First-principles data

* SnBr2 [P6_3/m]: HSE06 calculated band gap 3.4 eV; vs experiment: SnBr2 (Pnma): band gap 3.4 eV (powder, 300 K, diffuse reflectance)
* Ba2GaAsP [Pmmn], neutral As interstitial (As_{i}), 30-atom cell, μi = μi(pure element): SCAN+rVV10 (remark: doubtful: it includes the strain energy of another functional's geometry) formation energy 0.3 eV
* TaW2MoSe8 [Cm], Te substituting for Se (site 8 of 8), 3.12% Te: rVV10 density of states within about 0.4 eV of the Fermi level 0.301 states/eV per atom
* Mg2Sc6N [Fm-3m], neutral Mg-on-Sc antisite (Mg_{Sc}), 36-atom cell, μi = μi(pure element): r²SCAN+D3(BJ)-ATM formation energy 0.5 eV
* Y2NiSi3 [P6/mmm]: optB88-vdW density of states within about 0.4 eV of the Fermi level 0.388 states/eV per atom
* mullite-type Bi2Al4O9: LDA (remark: doubtful: it includes the strain energy of another functional's geometry) formation energy -2.8 eV/atom
* Fe3Ge [Pm-3m], Nb substituting for Fe, 1 in 24: PBEsol density of states within about 0.4 eV of the Fermi level 0.961 states/eV per atom, spin polarisation near the Fermi level -40.19 %, net spin moment of the cell 48.18 μB, largest spin moment on one atom 2.300 μB
* Hf4MoPd [P4/mmm]: LDA (remark: doubtful: it includes the strain energy of another functional's geometry) formation energy -0.2 eV/atom
* alpha-V2O5, Na at the vanadium position (Na_{V}), sublattice concentration 1/8: PBEsol substitution energy 6.7 eV
* Ba4SSe3 [R-3m], neutral Se-site vacancy (V_{Se}) (site 2 of 2), 32-atom cell, μi = μi(pure element): AM05 (remark: doubtful: it includes the strain energy of another functional's geometry) formation energy 4.4 eV
* Ta7Nb9 [Pm-3m]: HSE06 density of states within about 0.4 eV of the Fermi level 1.172 states/eV per atom
* Mg3Zn3S2Te4 [P1], Cu substituting for Mg (next to 2 S and 2 Te), 1 in 9: AM05 (remark: doubtful: it includes the strain energy of another functional's geometry) substitution energy 2.7 eV
* YSn3, (111) slab, roughly 11 Å in thickness, outermost Sn sites occupied by Ga: AM05 (remark: doubtful) density of states within about 0.2 eV of the Fermi level 0.507 states/eV per atom
* InGa4PN3Sb [Cm]: PBEsol (remark: doubtful) density of states within about 0.4 eV of the Fermi level 0.118 states/eV per atom
* Ba5Nb4O15 [P-3m1], Zr substituting for Nb (3-fold site), 1 in 4: LDA calculated widest gap near the Fermi level 2.370 eV, calculated gap between filled and empty levels 0.000 eV; vs experiment: Ba5Nb4O15 (P-3m1): optical gap 3.91 eV (at an unstated temperature, from the onset of diffuse reflectance, on a powder)
* (110) Ti2MoAu surface [Fm-3m], t_film = 8.9 Å: optB88-vdW work function 4.7 eV
* (110) CsCl-type ZrCo surface, t_film = 6.7 Å: PBEsol+SOC (remark: not the ground state) net magnetic moment 0.0 μB/atom
* MgGaAlO4 [Cm], neutral Al-site vacancy (V_{Al}) (6-fold site), periodic cell with 28 atoms: BEEF-vdW net spin moment of the cell 3 μB, largest spin moment on one atom 0.578 μB
* Ca4HfNb3N8 [R-3m], neutral Nb-on-Ca antisite (site 1 of 2), 32-atom cell, from the pure elements: SevenNet-0 (machine-learned potential) formation energy 0.6 eV
* (100) BaNbRhAs2 surface [I-4m2], t_film = 12.2 Å: PBEsol work function 3.9 eV
* Cd3Hg2SeTe4 [R3m]: Stillinger-Weber (force field) shear modulus (Hill average) 18.93 GPa, Young's modulus (Hill average) 49.73 GPa, elastic constant C11 71.94 GPa, elastic constant C12 31.79 GPa, elastic constant C13 29.51 GPa, elastic constant C33 74.74 GPa
* Ba2SrAu3Zn6Ga3 [Fmm2]: r2SCAN density 7.921 g/cm³, mean distance to the nearest neighbour 2.758 Å, lattice constant a 6.383 Å, lattice constant b 19.25 Å, lattice constant c 10.61 Å, mean distance from Ba to its 18 nearest neighbours 3.543 Å
* HgZn2S2Se [R3m], (11-20) surface, 9.8 Å film: HSE06 electron affinity 3.9 eV
* Cs2GeSe4 [P-1], neutral Xe in an interstitial position (Xe_{i}), periodic cell with 28 atoms: DD-RSH-CAM calculated widest gap near the Fermi level 3.517 eV, calculated gap between filled and empty levels 3.517 eV